Within GGA-PBEsol, tetragonal MnTiSr2O6 [P4/mmm, No. 123] (remark: not the ground state) is found to have a cell length a of 3.852 Å, a cell length c of 7.641 Å, a crystal density of 5.478 g/cc and an average nearest-neighbor distance of 2.058 Å. rhombohedral GaInSeTe [R3m, No. 160] was studied in DFT-LDA, where its B0 equals 29 GPa. Within MACE-MPA-0 (machine-learned potential), alpha-Ga2O3 [R-3c, No. 167] (uniaxial strain ε = -1.5% along [1-100]) is found to have a strain energy of 1.819 meV atom⁻¹ and an axial stress under uniaxial loading (tensile positive) of -3.954 GPa. Within PBE+D3(BJ), rhombohedral Cd2I3Cl [R-3m, No. 166] ((0001) in-plane biaxial strain of +1.6%, no out-of-plane cell relaxation) is found to have a min. optical phonon freq. at Γ (imag. as negative) of 34.83 1/cm, a mean high-frequency relative permittivity of 4.648 and a zero-frequency electronic refractive index (directional average) of 2.156. Within GGA-PBE, cubic Sn2CaSrO6 [Fm-3m, No. 225] (at p = 7.5 GPa) (remark: doubtful) is found to have a harmonic mean of the directional hole effective masses of 0.986 m₀. tetragonal AgCsO [I4/mmm, No. 139] (initial structure: I4/m) was studied in B3LYP, where its computed direct band gap equals 3.182 eV. cubic Al3GaN4 [P-43m, No. 215] was studied in GGA-PBEsol, where its static dielectric constant κ equals 9. Within DFT-LDA, HfCr [P-6m2] (remark: doubtful: it includes the strain energy of another functional's geometry) is found to have a formation energy of 0.6 eV/atom. Within MACE-MPA-0 (machine-learned potential), α′-FeCo (at p = 6 GPa) (remark: without LO-TO splitting) is found to have a highest Γ-point phonon frequency of 231 1/cm. Within PET-OMat-S (machine-learned potential), monoclinic Sn2Ni3Sb2 [Cm, No. 8] is found to have a volume of 18 Å³ per atom. WC-type MoP was studied in PW91, where its formation energy equals -0.7 eV/atom. Within GGA-PBEsol, rock-salt RbBr [Fm-3m] is found to have a volume of 40 Å³ per atom. In the lab, it shows a volume of 40.65 Å³/atom (diffraction).